Simulation summary

Cs2AgBiCl6 double perovskite in Fm-3m, -3.6% biaxial strain in the (111) plane by CHGNet 0.3.0 (machine-learned potential) → mean atomic volume 32.1 Å3/atom; vs observed: unstrained Cs2AgBiCl6 (Fm-3m): volume = 31.43 Å³/atom (293 K, diffraction)
Au3 Na1 S2 in Fd-3m, #227 by PW91 (remark: doubtful: the gap is so narrow that the bands may be inverted) → hole conductivity effective mass (directional harmonic mean) 0.585 m_0